Simulation summary

Crystal  Symmetry  Case  experimental value  Functional  Remark  Result
In4Se3S  R3m  -2.4% biaxial strain in the (0001) plane, other dimensions held  -  r²SCAN+D3(BJ)  -  electron effective mass 0.12 m_0
pyrite-type MgTe2  Pa-3  -  -  revPBE  -  computed Eg 1.14 eV
ordered PtPdGe0.5Si0.5  Cm  -  -  PBEsol  -  DOS within ~0.4 eV of EF 0.324 states/eV per atom
HfSn3Se8  P-4m2  -  -  r2SCAN  doubtful: it includes the strain energy of another functional's geometry  formation energy per atom -0.47 eV per atom
YSc2N3  C2/m  +0.5% equibiaxial strain in (100)  -  PBE  -  strain energy Es 0.678 meV atom⁻¹; average in-plane stress (tensile positive) 2.046 GPa
Ge3As4  P63/m  -  -  PBE  -  density 4.416 g/cm3; nearest-neighbor distance averaged over all atoms 2.507 Å; cell length a 10.47 Å; cell parameter along the c axis 4.097 Å; mean bond length between the As site and its 3 nearest neighbours 2.520 Å
ordered Ba0.5Sr0.5TiO3  P4mm  -  Ba0.5Sr0.5TiO3 (alloy, Pm-3m): smallest direct gap = 3.96 eV (film, optical transmittance)  B3LYP  -  computed Eg^dir 4.053 eV
V2Sn3S8Se2  P3m1  +1.5% biaxial strain in the (0001) plane  -  PBE+D3(BJ)  -  DOS within ~0.4 eV of EF 0.448 states/eV per atom; spin polarization P close to the Fermi level 73.78 %; max. atomic spin moment ms 1.298 μ_B; strain energy Es 3.519 meV atom⁻¹; average in-plane stress (tensile positive) 1.738 GPa
BiSbS3  R3m  -  -  PBE+D3(BJ)  -  density 5.782 g/cm3; nearest-neighbor distance averaged over all atoms 2.735 Å; cell length a 3.946 Å; cell parameter along the c axis 27.28 Å; mean radius of the first coordination shell around the sulfur site 2.808 Å
cuprostibite (dicopper antimonide)  -  -  formation enthalpy = -11.7 kJ/mol, or -0.0404 eV/atom (298 K)  LAK  doubtful: it includes the strain energy of another functional's geometry  formation energy per atom 0.06 eV per atom
β-quartz silicon(IV) oxide  -  +1.5% equibiaxial strain in (10-10)  unstrained SiO2 (P6222): volume = 13.23 Å³/atom (diffraction)  PBE+D3(BJ)  -  atomic volume 14.0 A^3/atom
PbSnHfZrO6  F-43m  -  -  MACE-MPA-0 (machine-learned potential)  -  lowest optical-branch frequency at the BZ center (negative for an imaginary mode) -192.9 cm^-1
Pt2Cu  I4/mmm  on the lattice of Co2Cu  -  WC  -  computed Eg 0.00 eV
SiCO4  Cmmm  -  -  HSE06@PBE  -  computed Eg^dir 4.525 eV
AgMgAsS3  Cc  -  -  PBE  doubtful  directionally averaged hole effective mass (harmonic mean) 1.363 m_0
TaW  Pm-3m  -  -  EAM (force field)  -  atomic volume 16.8 A^3/atom
B2 TiPd  Pm-3m  -  -  optB88-vdW  -  DOS within ~0.2 eV of EF 1.610 states/eV per atom; average vF 3.457 10⁵ m/s
SnWS2Se2  P3m1  -  -  r²SCAN+D3(BJ)  -  DOS within ~0.4 eV of EF 0.203 states/eV per atom
GaPbTe  R-3m  -  -  r²SCAN+rVV10  -  atomic volume 31.9 A^3/atom
Li2NbVF6  R3  -  -  r2SCAN  doubtful  computed Eg^dir 0.601 eV
ordered GaSb0.5As0.5  P-4m2  -  -  PBE  -  atomic volume 26.8 A^3/atom
CaV2As2  P-3m1  -  -  PBEsol+SOC  -  DOS within ~0.2 eV of EF 0.486 states/eV per atom
WZrS3Se  P3m1  -  -  PBE  doubtful: it includes the strain energy of another functional's geometry  formation energy per atom -0.92 eV per atom
AlBSb2  R3m  at p = 3 GPa  -  PBE  -  atomic volume 23.5 A^3/atom